PBE run on B2NAs (space group No. 12) finished: DOS within ~0.4 eV of E_F = 0.142 states/eV per atom
PET-OMAD-S (machine-learned potential) run on Co2Ni2Si7Ge (space group No. 42), As_Si defect (site 1 of 5), 1/14 substitution finished: substitutional energy = 0.99 eV
r2SCAN+D4 run on Bi2Te3 (space group No. 166), atomically thin sheet, 1L (remark: doubtful: it includes the strain energy of another functional's geometry) finished: E_form = -0.22 eV per atom
PBEsol run on PdAgCu2 (space group No. 123), V_Pd (q = 0) defect, 32-atom simulation cell finished: DOS within ~0.4 eV of E_F = 0.311 states/eV per atom
PBE run on CoNiGeSi (space group No. 4) finished: volume per atom = 11.9 Å³ per atom
HSE06@PBE run on InS (space group No. 194) finished: calculated bandgap energy = 1.53 eV [measured: InS (β, orthorhombic, Pnnm): band gap 2.07 eV (indirect)]
PBE run on In2ScAlO6 (space group No. 187) finished: calculated largest eigenvalue gap in the neighborhood of the Fermi level = 2.253 eV, calculated gap between the highest occupied and lowest unoccupied levels = 2.253 eV
LDA run on TiGeSi (space group C2/c), (001) surface, 8.6 Å film (remark: doubtful: it includes the strain energy of another functional's geometry) finished: E_surf = 2.04 J m⁻²
r2SCAN+rVV10 run on PbSi3C3Sn (space group No. 160) finished: DOS within ~0.2 eV of E_F = 0.188 states/eV per atom
PBE run on ordered W0.75Mo0.25Si2 (space group No. 10), As_Si defect (site 4 of 4), 1/16 substitution finished: DOS within ~0.4 eV of E_F = 0.178 states/eV per atom
PBEsol run on ThGeSe (space group No. 139) finished: E_form = -1.32 eV per atom
PBE run on face-centered cubic Pt(111) surface, 16.0 Å thin film finished: avg. NN distance r_NN = 2.798 Å, film thickness measured between the outermost atomic centers = 13.73 Å, closest atom–atom distance = 2.795 Å
PBEsol run on B2 CoAl (space group No. 221) finished: DOS within ~0.2 eV of E_F = 0.418 states/eV per atom, average v_F = 3.232 10⁵ m/s
LDA run on SnHfS3 (space group No. 62) finished: volume per atom = 22.0 Å³ per atom [measured: volume 23.42 Å³/atom (diffraction)]
PBE+D4 run on 3C-GaP(110) surface, 5.8 Å thin film finished: VBM depth below vacuum = 5.33 eV [measured: ionisation energy 6.01 eV ((110) face)]
PBEsol run on ZrPtSi(110) surface (space group No. 216), 10.7 Å thin film finished: avg. NN distance r_NN = 2.548 Å, film thickness measured between the outermost atomic centers = 8.723 Å, closest atom–atom distance = 2.439 Å
PBE run on MgCd2Te3 (space group No. 156) finished: E_form = -0.60 eV per atom
HSE06@PBE run on CdCl2 (space group No. 166), atomically thin sheet, 5 layers thick finished: electron affinity (EA) = 3.97 eV
PBE run on NiCu3(11-20) surface (space group No. 166), 7.4 Å thin film finished: DOS within ~0.2 eV of E_F = 0.653 states/eV per atom
PBE+D3(BJ) run on MgCuAs (space group P4/nmm), Se substituting for As, 1 in 8 (remark: doubtful: it includes the strain energy of another functional's geometry) finished: substitutional energy = 0.16 eV
r2SCAN run on Hf2GaSb3 (space group No. 115), V_Sb (q = 0) defect (8-fold site), supercell size: 24 atoms, reference: pure elements finished: defect formation enthalpy ΔH_f = 2.30 eV
WC run on CdMg2ZnSe4 (space group No. 111) finished: volume per atom = 26.3 Å³ per atom
HSE06@PBE run on Mg2OsH6 (space group Fm-3m), (111) surface, 11.5 Å film finished: calculated minimum direct band gap = 4.561 eV
PBEsol run on In (space group No. 225), Ag_In defect, 1/27 substitution finished: substitutional energy = 0.28 eV